Calculated properties

Calculations on the (0001) surface plane of yttrium oxide (Y₂O₃) [R3̄c, #167] (film 7.5 angstroms in thickness) with WC yield a calculated minimum direct band gap of 3.579 eV. When bulk Y2O3 (Ia-3) is measured, the band gap is 5.6 eV (approximate value). Calculations on the (010) surface of ScCu3In2O6 [C2/m] (14.8 Å film) with HSE06 hybrid DFT yield a calculated minimum direct band gap of 1.732 eV. Calculations on the (001) surface plane of KSbSe₂ [P2/c, #13] (film 6.3 angstroms in thickness) with HSE06@PBE yield a calculated minimum direct band gap of 1.719 eV. Calculations on the (001) surface of rock-salt CaTe [Fm-3m] (18.9 Å film) with HSE06 hybrid DFT yield a calculated minimum direct band gap of 2.411 eV. Calculations on an isolated sheet of BiSbTe₃ [R3m, #160] (2 monolayers) with HSE06@PBE yield a calculated minimum direct band gap of 0.721 eV. With HSE06@PBE, we obtain for lithium tantalum niobium oxide (Li₂TaNbO₆) [R3̄, #148] a calculated minimum direct band gap of 4.854 eV. Calculations on the (010) surface of monoclinic HfO2 [P21/c] (10.3 Å film) with HSE06@PBE yield a calculated minimum direct band gap of 3.295 eV. In the lab, bulk HfO2 (monoclinic, P21/c) shows a smallest direct gap of 5.61 eV (powder, 300 K, diffuse reflectance). With GGA-PBE, we obtain for the (112̄0) surface plane of yttrium scandium indium nitride (YScInN₃) [P3m1, #156] (film 5.0 angstroms in thickness) a calculated minimum direct band gap of 0.435 eV. With GLLB-SC, we obtain for Ruddlesden–Popper Cs₂CdCl₄ a calculated minimum direct band gap of 5.756 eV. Calculations on an isolated sheet of Sb₂Te₃ [R3̄m, #166] (3 monolayers) with DFT-LDA yield a calculated minimum direct band gap of 0.250 eV. With HSE06@PBE, we obtain for ordered InSe₀.₇₅S₀.₂₅ [Cm, #8] a calculated minimum direct band gap of 1.126 eV. With HSE06@PBE, we obtain for a sheet of MgGeSi2O6 [R3] (2 layers) a calculated minimum direct band gap of 3.402 eV. Calculations on the (010) surface plane of Y₂Sc₂AlPN₄ [Imm2, #44] (film 4.5 angstroms in thickness) with GGA-PBEsol (remark: doubtful: the gap is so narrow that the bands may be crossed or inverted) yield a calculated minimum direct band gap of 0.039 eV. With PBE0@PBE, we obtain for a sheet of BN [P-6m2] (3 layers) a calculated minimum direct band gap of 6.688 eV. Measurements on BN (hexagonal (h-BN), P63/mmc) find a smallest direct gap of 6.4 eV (film, 300 K, photocurrent spectroscopy). Calculations on the (010) surface of HfZrO4 [Pc] (15.1 Å film) with HSE06@PBE yield a calculated minimum direct band gap of 5.363 eV. Calculations on the (010) surface plane of ordered In₀.₅Ga₀.₅As [Cm, #8] (film 8.4 angstroms in thickness) with GGA-PBE yield a calculated minimum direct band gap of 0.938 eV. In experiments on In0.5Ga0.5As (alloy, F-43m), the band gap is 0.72 eV (polycrystal, 300 K, direct, n = 5e16 to 2.5e18 cm-3, photoconductivity).